Simulation summary

Crystal	Space group	Case	Functional	Remark	Result	lab value
Tl2Ga2S3Se	Pm	-	PET-MAD-S 1.6 (machine-learned potential)	-	K_0 27 GPa	-
Sc3InAlN5	R3m	-	PBEsol	doubtful: it includes the strain energy of another functional's geometry	formation enthalpy -1.67 eV/atom	-
Na3In	Fm-3m	-	LDA	-	softest optical mode frequency at q = 0 (negative if unstable) 93.27 1/cm	-
Ni4Sn3Si	Pm	-1.5% biaxial strain in the (010) plane	MACE-MPA-0 (machine-learned potential)	-	atomic volume 15.6 Å3/atom	-
lithium cobalt(II) phosphate	R-3	-	HSE06	-	largest local spin magnetic moment μ_spin 2.700 μB	LiCoPO4 (olivine, orthorhombic, Pnma): ordered moment 3.54 μB (single crystal, for Co, 2 K, single-crystal neutron diffraction)
MgAgP	Pnma	+3% biaxial strain in the (001) plane	HSE06	doubtful: the step to a band edge, which was taken from another method's bands, may not hold here	computed band-gap energy 0.00 eV	-
rock salt lead(II) telluride	-	-	PET-OMAD-S (machine-learned potential)	-	atomic volume 33.4 Å3/atom	volume 33.73 Å³/atom (diffraction)
silicon dioxide	Pna21	-0.8% uniaxial strain along [001]	RPBE	-	computed band-gap energy 5.91 eV	unstrained SiO2 (phase not stated): band gap 9.0 eV (300 K)
HfSi3C2Ge2	P3m1	at 4 GPa	PBE	-	cell length a 3.097 Å; unit cell dimension c 14.06 Å; mass density 6.143 g/cm3; mean nearest-neighbour (NN) spacing 2.130 Å; shortest Ge–X distance (X in the first shell) 2.403 Å; maximum first-shell bond length around germanium 2.671 Å	-
GaAlNAs	Pmm2	-	PBE	-	mass density 4.649 g/cm3; mean nearest-neighbour (NN) spacing 2.116 Å; cell length a 3.531 Å; unit cell dimension b 3.675 Å; unit cell dimension c 5.109 Å; average distance from the As site to its 4 nearest neighbors 2.400 Å	-
WMoN2	Pmm2	+1% biaxial strain in the (010) plane	LDA	-	electronic density of states near the Fermi level (within about 0.2 eV) 0.507 states/eV per atom; avg. Fermi velocity v_F 5.649 10⁵ m/s; E_strained − E_unstrained 3.659 meV atom⁻¹; average in-plane stress (tensile positive) 6.750 GPa	-
HfZr2TiSe8	P2/m	+0.5% biaxial strain in the (100) plane	r²SCAN+D3(BJ)	-	atomic volume 24.7 Å3/atom	-